DFT results

formula & space group & method & remark & result & experiment \\
\hline
AlB2-type TaB2 & P6/mmm & AM05 & - & orientation-averaged shear modulus G 218 GPa; isotropic Young's modulus 535 GPa; Poisson's ratio (polycrystalline average) 0.225; second-order elastic constant C11 637 GPa; second-order elastic constant C12 145 GPa; second-order elastic constant C13 217 GPa & shear modulus 228 GPa (powder), Young's modulus 551 GPa \\
perovskite RbMnF3 & #221 & B3LYP & - & optical dielectric constant 2.27 & electronic permittivity 2.09 (single crystal, infrared reflectivity at room temperature) \\
pyrite-type PtSb2 & #205 & r2SCAN0 & - & cell volume per atom 22.3 Å3/atom & volume 22.28 Å³/atom (diffraction) \\
Ca4Al6WO16 & I-43m & revPBE+D3 & D3 may have made this false & orientation-averaged shear modulus G 33.0 GPa; isotropic Young's modulus 87.0 GPa; Poisson's ratio (polycrystalline average) 0.319; second-order elastic constant C11 104 GPa; second-order elastic constant C12 68.7 GPa; second-order elastic constant C13 68.7 GPa & - \\